{"formula": "RaAgSCl", "sg": "P4/nmm, tetragonal", "xc": "DFT-r2SCAN", "calculated band gap [eV]": 1.79}
{"formula": "post-perovskite Fe2O3", "sg": "Cmcm", "case": "-2.4% biaxial strain in the (001) plane", "expt.": "unstrained Fe2O3 (γ, defect spinel, Fd-3m): saturation moment per atom = 0.5 μB", "xc": "DFT-PBEsol", "net magnetic moment [μB/atom]": 1.19}
{"formula": "Sr3V2O8", "sg": "R-3m", "case": "-1.5% biaxial strain in the (0001) plane", "xc": "DFT-r2SCAN", "energy relative to the unstrained cell [meV/atom]": 3.176, "mean in-plane stress, positive in tension [GPa]": -2.203}
{"formula": "In2F3", "sg": "C2/m, monoclinic", "xc": "DFT-HSE06", "calculated band gap [eV]": 1.67}
{"formula": "rhombohedral Ba2BiTaO6", "case": "3 GPa", "expt.": "Ba2BiTaO6 (R-3): band gap = 3.2 eV (film, 40 nm, optical absorption)", "xc": "WC", "calculated smallest direct gap [eV]": 2.368}
{"formula": "Mn4GeTe5", "sg": "R-3m, rhombohedral", "xc": "r2SCAN+rVV10", "remark": "not the ground state", "net magnetic moment [μB/atom]": 2.00}
{"formula": "TiVAs", "sg": "P-62m, hexagonal", "xc": "DFT-PBEsol", "net magnetic moment [μB/atom]": 0.34}
{"formula": "CsErCdTe3", "sg": "Cmcm", "case": "+1.5% uniaxial strain along [001], other dimensions held", "xc": "DFT-PBEsol", "net magnetic moment [μB/atom]": 0.45}
{"formula": "Co3RuNi4Si4", "sg": "Pm", "xc": "PBEsol+DMFT", "largest lasting moment of a d shell in the paramagnet [μB]": 0.405, "largest instantaneous moment of a d shell [μB]": 1.433, "mass enhancement of the quasiparticles": 1.514}
{"formula": "WMo2", "sg": "P-1, triclinic", "xc": "DFT (LDA)", "density of states within about 0.2 eV of the Fermi level [states/eV per atom]": 0.584}
{"formula": "IrGa2", "sg": "C2/m, monoclinic", "xc": "MACE-MPA-0 (machine-learned potential)", "formation energy [eV/atom]": -0.41}
{"formula": "Ti3TaRu3Co", "sg": "P4mm, tetragonal", "xc": "DFT (LDA)", "remark": "doubtful", "formation energy [eV/atom]": -0.59}